trigonal CdO2Zn (P3m1) was studied in SevenNet-0 (machine-learned potential), where its mean atomic volume equals 14.6 Å³/atom.
Within PET-OMat-S (machine-learned potential), monoclinic Cu2IrNi (C2/m) (under biaxial strain of +1% in the (100) plane) is found to have a strain energy of 2.917 meV per atom and a mean in-plane stress σ∥ (positive = tensile) of 3.755 GPa.
Within r2SCAN meta-GGA, monoclinic Si3V2Zr2 (C2/m) is found to have a volumetric mass density of 5.506 g cm⁻³, a nearest-neighbor distance averaged over all atoms of 2.529 Å, a unit-cell parameter a of 9.945 Å, a unit-cell edge length b of 3.553 Å, a unit-cell parameter c of 6.883 Å and a conventional-cell β of 113.9 degrees.
Within MEAM (force field), orthorhombic Cr3Fe (Cmcm) is found to have a mean atomic volume of 11.9 Å³/atom.
Within PBEsol+SOC, NpPd3 (P63/mmc) is found to have a density of states within about 0.4 eV of the Fermi energy of 1.552 states/eV per atom, a highest spin moment of any atom of 2.923 μ_B and a highest atom-resolved orbital moment mL in absolute value of 4.049 μ_B. Measurements on NpPd3 (Pm-3m) find an ordered moment of 2 μB (for Np, give or take 0.1, below 45 K, by neutron diffraction, on a quenched sample).
Within OFR2, orthorhombic MgNOY (Pca21) is found to have a mean atomic volume of 12.7 Å³/atom.
Within PBEsol+D3(BJ), orthorhombic GaS2SbSe (Cmc21) is found to have a direction-averaged hole mass mh (harmonic mean) of 0.964 mₑ.
trigonal O6P2Ra (P-31m) was studied in HSE06 hybrid DFT, where its mean atomic volume equals 12.1 Å³/atom.
Within DD-RSH-CAM, tetragonal BaK2O7Ta2 (I4/mmm) (lattice parameters set to K2SrTa2O7 values) is found to have a calculated lowest direct band-gap energy E_dir of 5.443 eV.
Within rev-vdW-DF2, orthorhombic ClCr2ISe2 (Pmm2) is found to have a mean atomic volume of 24.1 Å³/atom.
Within r2SCAN meta-GGA, Zn4TeSSe2 (Cm) is found to have a mean atomic volume of 23.3 Å³/atom.
rhombohedral AlAsGa6Sb6 (R3m) (under biaxial strain of -2% in the (0001) plane) was studied in r2SCAN meta-GGA, where its unit-cell parameter a equals 4.215 Å, its unit-cell parameter c equals 74.37 Å, its volumetric mass density equals 5.446 g cm⁻³, its nearest-neighbor distance averaged over all atoms equals 2.584 Å, its minimum first-shell distance around As equals 2.458 Å and its maximum first-shell bond length around arsenic equals 2.544 Å.